Sr2Cu6P5 (I4/mmm): calculated and measured properties

### Lattice constant a
| source | value | notes |
|---|---|---|
| experiment | 4.116 Å | 293 K, powder X-ray diffraction |
| DFT (PBE) | 4.113 Å | calculated |
| r2SCAN meta-GGA | 4.093 Å | calculated |

### Volume
| source | value | notes |
|---|---|---|
| experiment | 16.06 Å³/atom | 293 K, diffraction |
| DFT (PBE) | 16.11 Å³/atom | calculated |
| DFT (PBEsol) | 15.33 Å³/atom | calculated |
| r²SCAN+rVV10 | 15.61 Å³/atom | calculated |
| r2SCAN meta-GGA | 15.8 Å³/atom | calculated |
| PET-OMAD-S (machine-learned potential) | 15.34 Å³/atom | calculated |

### Lattice constant c
| source | value | notes |
|---|---|---|
| experiment | 24.649 Å | 293 K, diffraction |
| DFT (PBE) | 24.76 Å | calculated |
| r2SCAN meta-GGA | 24.53 Å | calculated |